Cd$_2$SSe [R3m], biaxially strained by +1% in the (0001) plane by PBEsol -> ε$_{zz}$ (z normal to the (0001) plane) -0.894 %
In$_2$Al$_2$As$_3$P [Amm2] by HSEsol -> calculated energy gap 1.58 eV
Zr$_3$TiN$_4$ [R$\bar{3}$m], biaxially strained by -3% in the (0001) plane by PBEsol -> lattice parameter a 3.070 Å, cell parameter along the c axis 31.73 Å, density 7.263 g/cm^3, mean NN distance 2.196 Å, minimum distance from Zr to its nearest neighbors 2.236 Å, maximum distance from Zr to its first-shell neighbors 2.245 Å
TaNb$_2$CN$_2$ [C2/m], at 12 GPa by PBE -> density of electronic states g(E) within roughly 0.4 eV on either side of the Fermi level 0.409 states/eV per atom
monoclinic Ca2 Fe1 Mo1 O6 [P2_1/c, no. 14] by SCAN (remark: doubtful) -> calculated energy gap 0.77 eV
NaNbN2 [R-3m], +2% biaxial strain in the (0001) plane by r²SCAN -> atomic volume 12.3 Å³/atom
bcc Ta by PBE -> atomic volume 18.2 Å³/atom [measured: volume = 18.01 Å³/atom (diffraction)]
Co$_3$Pd$_2$ [I4/mmm], FM state by PBEsol -> lattice parameter a 2.612 Å, cell parameter along the c axis 17.89 Å, density 10.60 g/cm^3, mean NN distance 2.516 Å
AgIn3O2 [R-3m] by MACE-MPA-0 (machine-learned potential) (remark: without LO-TO splitting) -> top zone-centre optical mode 465 cm-1
Li5PO [F-43m] by MACE-MPA-0 (machine-learned potential) -> formation energy -0.72 eV per atom
In$_3$P$_2$Sb [C222$_1$] by vdW-DF-cx -> formation energy -0.11 eV per atom
Y$_2$AlN$_3$ [Immm] by PBEsol -> Debye temperature from elastic constants 614.9 K
GaB$_5$N$_6$ [P$\bar{6}$2m], biaxially strained by -1.6% in the (11$\bar{2}$0) plane by GFN1-xTB (tight binding) (remark: doubtful: it relaxed to a cell whose proportions differ from the given one's by over 8%) -> calculated energy gap 2.62 eV
TiNbC2 [P4/mmm], +1.5% biaxial strain in the (001) plane by optB88-vdW -> density of electronic states g(E) within roughly 0.2 eV on either side of the Fermi level 0.334 states/eV per atom, Fermi velocity averaged over the Fermi surface 6.237 10⁵ m/s
Sc2ReO5 [P4/n], on the lattice of Y2ReO5 by PBEsol -> harmonic mean of the directional hole effective masses 2.291 mₑ
trigonal Ti$_2$C [R$\bar{3}$m], biaxially strained by -0.5% in the (10$\bar{1}$0) plane by PBE -> atomic volume 13.2 Å³/atom
AgGaO$_2$ [I$\bar{4}$2d] by MACE-MPA-0 (machine-learned potential) -> C44 13.58 GPa, polycrystalline Poisson's ratio ν (Hill average) 0.430
B2 ScPt [Pm$\bar{3}$m] by PBEsol -> density 11.48 g/cm^3, mean NN distance 2.825 Å, lattice parameter a 3.263 Å, mean Pt-site bond distance (CN = 8) 2.825 Å [measured: a = 3.268 Å (CsCl type)]
Bi2Se3, sheet by MS2 -> ionization potential 6.14 eV
hcp Mg [P6$_3$/mmc], biaxially strained by -3.6% in the (11$\bar{2}$0) plane by MEAM (force field) (remark: without LO-TO splitting) -> top zone-centre optical mode 281 cm-1 [measured: unstrained Mg (hcp, P63/mmc): highest zone-centre phonon = 7.23 THz (290 K, Γ3+ mode, from force-constant fit to measured phonon data)]
Cu$_4$Zn$_4$AsP$_3$ [P$\bar{4}$3m], biaxially strained by -3% in the (001) plane by r2SCAN+rVV10 -> density of electronic states g(E) within roughly 0.4 eV on either side of the Fermi level 0.064 states/eV per atom, half-trace of the in-plane stress tensor (compression negative) -3.721 GPa
α-quartz SiO$_2$, at 1.5 GPa by LDA -> ΔV/V$_0$ -3.883 %
InGaN2 [P-6m2] by r²SCAN -> atomic volume 13.2 Å³/atom
GaAlSb2 [P-4m2] by LDA -> B$_0$ 56 GPa
BiAlO$_3$ [R3m], biaxially strained by +1% in the (0001) plane by PBEsol -> harmonic mean of the directional hole effective masses 1.380 mₑ, elastic strain energy 2.267 meV per atom, half-trace of the in-plane stress tensor (compression negative) 3.620 GPa
LaFeO3 [Pm-3m], at 3 GPa by rSCAN -> density of electronic states g(E) within roughly 0.2 eV on either side of the Fermi level 0.333 states/eV per atom, electron spin polarization in an energy window around E$_F$ -43.95 %, maximum spin magnetic moment on a single atom 3.216 μ_B [measured: LaFeO3 (Pnma) at ambient pressure: ordered moment = 4.65 μB (for Fe, 43 K, neutron powder diffraction)]
ScN [P$\bar{6}$m2] by LAK -> relative energy (rocksalt phase = 0) 545.5 meV per atom
GdAu$_3$Al$_7$ [R$\bar{3}$c] by PBE+U -> formation energy -0.52 eV per atom
WMoTe$_4$, 2D sheet by rev-vdW-DF2 -> ionization potential 5.01 eV
MnNi$_3$ [P4/mmm], uniaxial strain ε = +1.6% along [001] by MEAM (force field) -> elastic strain energy 1.157 meV per atom, uniaxial stress σ (positive in tension) 2.082 GPa
Ge2BiAsTe5 [P3m1] by r2SCAN+rVV10 -> harmonic mean of the directional hole effective masses 0.046 mₑ
TiSi [Cmmm] by PET-OMAD-S (machine-learned potential) -> atomic volume 14.1 Å³/atom